At the r²SCAN level, AgF (#194) shows an average volume per atom of 14.2 A^3/atom. Experiment gives AgF (Fm-3m) a volume of 14.89 Å³/atom (diffraction).